Al3N4Sc (space group Pm-3m)
functional: PW91
remark: without LO-TO splitting
highest zone-center phonon frequency: 693 cm-1

ScPb2BiO6 (space group Amm2)
functional: MACE-MPA-0 (machine-learned potential)
remark: without LO-TO splitting
highest zone-center phonon frequency: 570 cm-1

O2Sn (space group P6_222), cell parameters taken from TiO2
functional: PBE
remark: without LO-TO splitting
highest zone-center phonon frequency: 915 cm-1
lab value: unstrained O2Sn (rutile, P42/mnm): highest zone-centre phonon = 782 cm⁻¹ (single crystal, B2g, Raman active)

PtAl2 (space group Fm-3m), on the lattice of PtIn2
functional: MACE-MPA-0 (machine-learned potential)
remark: without LO-TO splitting
highest zone-center phonon frequency: 165 cm-1

NiO, atomically thin sheet, biaxial strain ε∥ = +2%
functional: PET-OMat-S (machine-learned potential)
remark: without LO-TO splitting
highest zone-center phonon frequency: 452 cm-1

CuO (space group P42/mmc), +2.4% uniaxial strain along [001]
functional: CHGNet 0.3.0 (machine-learned potential)
remark: without LO-TO splitting
highest zone-center phonon frequency: 351 cm-1
lab value: unstrained CuO (monoclinic tenorite, C2/c): highest zone-centre phonon = 633.5 cm⁻¹ (powder, in situ Raman)

Os2InZn4Ga (space group R-3m)
functional: PET-MAD-S 1.6 (machine-learned potential)
remark: without LO-TO splitting
highest zone-center phonon frequency: 211 cm-1

AlGaCO (space group R3m), at 20 GPa
functional: RPBE
remark: without LO-TO splitting
highest zone-center phonon frequency: 757 cm-1